Calculated properties

When Pt10AuAlP2 [Pmmm] is calculated with PET-MAD-S 1.6 (machine-learned potential), the V/N is 15.3 Å^3/atom.
We ran GGA-PBE on In3GaN4 [P-43m] and found that its V/N is 14.9 Å^3/atom.
We ran optB88-vdW on ReW₂S₆ [Cm] and found that its V/N is 18.1 Å^3/atom.
We ran RPBE on AlAg₂F₅ [P4/mmm] and found that its V/N is 15.8 Å^3/atom.
We ran GGA-PBE on CoMn [P4/mmm] and found that its V/N is 10.5 Å^3/atom.
We ran GGA-PBE on SiGe₃N₄O₂ [P1] and found that its V/N is 13.7 Å^3/atom.
When Ni₃Pd [P2₁/m] is calculated with SevenNet-l3i5 (machine-learned potential), the V/N is 12.1 Å^3/atom.
We ran GGA-PBEsol on Li2TaNbO6 [R3] and found that its V/N is 10.6 Å^3/atom.
We ran PET-MAD-S 1.6+D3(BJ) (machine-learned potential) on MoSeTe [P3̄m1] and found that its V/N is 23.0 Å^3/atom.
When In2Si2O7 (C2/m) is measured, the volume is 11.89 Å³/atom (300 K, diffraction). When In₂Si₂O₇ (indium pyrosilicate) [C2/m] is calculated with MACE-MPA-0+D3(BJ) (machine-learned potential), the V/N is 12.2 Å^3/atom.
When Al₈AsPSb₆ [Amm2] is calculated with r²SCAN, the V/N is 27.4 Å^3/atom.
We ran PET-MAD-S 1.6 (machine-learned potential) on TaNbRu2 [P4/mmm] and found that its V/N is 15.9 Å^3/atom.
When Hf₃S₄ [C2/m] is calculated with GGA-PBEsol, the V/N is 18.9 Å^3/atom.
When Sn₃SiGe₄ [P4̄3m] is calculated with GGA-PBEsol, the V/N is 27.1 Å^3/atom.
When Al₂In₃P₅ [Imm2] is calculated with GFN1-xTB (tight binding), the V/N is 24.1 Å^3/atom.
Measurements on SnSe (Fm-3m) find a volume of 27.27 Å³/atom (diffraction). We ran LDA on alpha-tin(II) selenide [Pnma] and found that its V/N is 25.7 Å^3/atom.
We ran GGA-PBEsol on TaNbC₂ [P4/mmm] and found that its V/N is 11.0 Å^3/atom.
We ran RPBE on AlGaIn₂Sb₄ [Pmm2] and found that its V/N is 34.1 Å^3/atom.
When TiZrSrBaO₆ [F4̄3m] is calculated with PBEsol+U, the V/N is 13.2 Å^3/atom.
We ran MACE-MPA-0 (machine-learned potential) on Mo₅Ti [P2/m] and found that its V/N is 15.7 Å^3/atom.
Measurements on Cs2SnCl6 (Fm-3m) find a volume of 30.97 Å³/atom (diffraction). We ran LDA on vacancy-ordered double perovskite cesium hexachlorostannate(IV) and found that its V/N is 28.0 Å^3/atom.
We ran SevenNet-l3i5 (machine-learned potential) on CaTaO3 [R-3m] and found that its V/N is 13.0 Å^3/atom.
We ran SCAN on CuAu-ordered InGaP2 [P-4m2] and found that its V/N is 22.7 Å^3/atom.
We ran EAM (force field) on Mo3W [Fm-3m] and found that its V/N is 15.8 Å^3/atom.